DFT results

| Formula | Symmetry | System | observed | Theory | Remark | Calculated band gap [eV] |
|---|---|---|---|---|---|---|
| orthorhombic PrTeSe2 | Cmcm | - | - | HSE06 | 4f levels left out | 0.0 |
| monoclinic ordered Ge0.1Si2.9N4 | Pm | - | - | r2SCAN | - | 4.9 |
| monoclinic Sr2SiS4 | P21 | - | Sr2SiS4 (monoclinic P21/m): band gap 4.35 eV (powder, diffuse reflectance) | DD-RSH-CAM with spin-orbit coupling | - | 4.8 |
| orthorhombic BeCd2Te3 | Cmc21 | - | - | HSE06 | - | 2.3 |
| tetragonal Al2ZnW | P4/nmm | - | - | PBEsol | - | 0.0 |
| tetragonal Ga2SiTe | I-42d | - | - | r2SCANh | - | 1.5 |
| chalcostibite copper antimony disulphide | - | - | band gap 1.5 eV (direct, p-type) | HSE06 | - | 1.6 |
| rhombohedral Sr3V2O8 (strontium orthovanadate) | R-3 | - | Sr3V2O8 (rhombohedral, R-3m): optical gap 3.85 eV (fundamental absorption boundary, optical absorption) | r2SCAN | - | 4.1 |
| orthorhombic Sm2Te3 (samarium sesquitelluride) | Pnma | start: r²SCAN | band gap 0.7 eV | GW (G₀W₀@r2SCAN) | 4f levels left out | 0.8 |
| Ag2Ta4O11 | R-3c | - | band gap 3.9 eV (powder) | HSE06 | - | 4.1 |
| Er2Zr3Sn4 | P21/c | - | - | r2SCAN | 4f levels left out | 0.0 |
| monoclinic diarsenic triselenide | P21/c | - | band gap 2.1 eV (crystalline) | HSE06 | - | 2.0 |
| kesterite-type ZnAg2GeS4 | - | - | ZnAg2GeS4 (phase not stated): band gap 2.5 eV (powder) | r2SCAN+rVV10 | - | 1.4 |
| orthorhombic NbAgCs2S4 | Fddd | - | - | HSE06 | - | 3.2 |
| monoclinic Bi2Ba2O5 | P21/c | - | - | DD-r2SCANH with spin-orbit coupling | - | 3.4 |
| orthorhombic Y2Sr2O5 | Cmcm | - | - | r2SCAN | - | 3.8 |